Calculated properties

compound; symmetry; case; functional; remark; result; measured
Nb4WSi5; R-3m; -; PBEsol; -; DOS near EF (about ±0.2 eV) 0.633 states/eV per atom; -
Ge2Ga2Te5; P-3m1; -; rVV10; -; density of states at the Fermi level 0.436 states/eV per atom; -
FeCoNi2; Cm; +1% biaxial strain in the (001) plane; LDA; -; "distance from iron to the furthest atom in its first coordination sphere 2.479 Å; perpendicular strain ε⊥ along the (001) normal -0.963 %"; -
RbCrF4; #127; -; PBE+U; -; "a-axis lattice constant 5.396 Å; c-axis length 6.598 Å"; -
La2FeAlO6; #225; at a pressure of 7.5 GPa; PBEsol; doubtful; cell volume per atom 10.4 Å^3/atom; -
FePtPdNi; #47; (001) in-plane biaxial strain of +1%; PBE; -; "a-axis lattice constant 3.710 Å; b-axis lattice constant 3.882 Å; c-axis length 3.825 Å; calculated density 12.54 g/cm^3; mean distance to the closest neighbouring atom 2.664 Å; smallest first-neighbour distance of palladium 2.664 Å"; -
Nb2O5; #25; -; MACE-MPA-0 (machine-learned potential); -; heat of formation -2.68 eV/atom; Nb2O5 (phase not stated): formation enthalpy -1898.7 kJ/mol
Cu2CoSnS4; #42; -; HSEsol; -; maximum atom-resolved spin moment 2.387 μB; -
Heusler MnRh2Sn; -; -; PBEsol; -; lowest optical phonon frequency at Γ (imaginary shown as negative) 160.5 cm⁻¹; -
LiAgTa2O6; R3; -; PBEsol; -; cell volume per atom 11.4 Å^3/atom; -
Fe8Co7Ni; #123; -; PBE; -; heat of formation -0.04 eV/atom; -
Hf2ZrSiO8; #160; lattice parameters set to Hf2ZrTiO8 values; PBE; -; directionally averaged hole effective mass (harmonic mean) 1.358 mₑ; -
Fe2SeTe; P3m1; -; PBE; -; cell volume per atom 18.7 Å^3/atom; -
BaS; #225; lattice parameters set to PbS values; r²SCAN; -; "mean distance to the closest neighbouring atom 2.987 Å; mean distance d_avg of the 6 nearest atoms from the Ba site 2.987 Å"; -
Mo4S7Se; #8; -; PBEsol; doubtful: it includes the strain energy of another functional's geometry; heat of formation -0.95 eV/atom; -
SrPtGe3; #107; -; r²SCAN; doubtful: it includes the strain energy of another functional's geometry; heat of formation -0.65 eV/atom; -
1T-HfS2; P-3m1; -3.6% biaxial strain in the (0001) plane; PBE+D3(BJ); -; "lowest optical phonon frequency at Γ (imaginary shown as negative) 153.6 cm⁻¹; average ε∞ 10.73; directionally averaged long-wavelength refractive index 3.276"; unstrained HfS2 (P-3m1): electronic permittivity 6.3 (in the basal plane, FTIR micro-reflectance), refractive index 2.49
NiAs-type CrSe; P63/mmc; -; PBE; not the ground state; heat of formation -0.30 eV/atom; -
Co; #139; -; EAM (force field); doubtful: it relaxed to a cell whose proportions differ from the given one's by over 8%; bulk modulus B 203 GPa; Co (P63/mmc): bulk modulus 191 GPa
PbGe; #216; -; PBE; -; cell volume per atom 33.6 Å^3/atom; -
BN; P-6m2; +1.5% biaxial strain in the (0001) plane; r2SCAN+rVV10; -; "a-axis lattice constant 2.540 Å; c-axis length 6.456 Å; calculated density 2.286 g/cm^3; mean distance to the closest neighbouring atom 1.466 Å; smallest first-neighbour distance of nitrogen 1.466 Å; distance from nitrogen to the furthest atom in its first coordination sphere 1.466 Å"; "unstrained BN (cubic, zincblende, F-43m): density 3.48 g/cm³ (theoretical density); unstrained BN (α-BN, graphite type, P-6m2): a = 2.504, c = 6.674 Å"
SnCSi6; #160; -; PBE; -; "c44 53.01 GPa; VRH Poisson's ratio 0.245; empirical-model Hv 8.531 GPa; longitudinal wave velocity of the polycrystalline aggregate 7.176 km/s; speed of sound (shear waves, polycrystal) 4.170 km/s; Debye temperature from elastic constants 515.2 K"; -
LaAlGe; I41md; -; r2SCAN+D3(BJ); -; DOS near EF (about ±0.2 eV) 0.188 states/eV per atom; -
YZn5; P6/mmm; -; PBE; -; heat of formation -0.29 eV/atom; -
Hf3SiO8; #10; at a pressure of 10 GPa; PBE0@PBE; -; computed bandgap energy 5.76 eV; -
HfMoO5; #31; at a pressure of 6 GPa; PBEsol; -; cell volume per atom 13.6 Å^3/atom; -
dhcp Al; -; -; PBEsol; -; lowest optical phonon frequency at Γ (imaginary shown as negative) 84.71 cm⁻¹; -
HgZnSeTe; #160; (10-10) in-plane biaxial strain of -2%; Stillinger-Weber (force field); -; "strain energy 5.831 meV per atom; direction-averaged in-plane stress σip (positive for tension) -1.733 GPa"; -
rutile IrO2; -; at a pressure of 4 GPa; vdW-DF2; -; cell volume per atom 11.4 Å^3/atom; IrO2 (P42/mnm) at ambient pressure: volume 10.68 Å³/atom (diffraction)
ceria (CeO2); Fm-3m; +1.5% biaxial strain in the (111) plane; PBE+D3; -; cell volume per atom 13.7 Å^3/atom; unstrained CeO2 (Fm-3m): volume 13.20 Å³/atom (diffraction)
cubic PbZrO3; Pm-3m; -; PBEsol; doubtful; directionally averaged hole effective mass (harmonic mean) 1.563 mₑ; -
galena (PbS); #225; [001] axis strained uniaxially by -1.5%; PBEsol; -; lowest optical phonon frequency at Γ (imaginary shown as negative) 69.76 cm⁻¹; -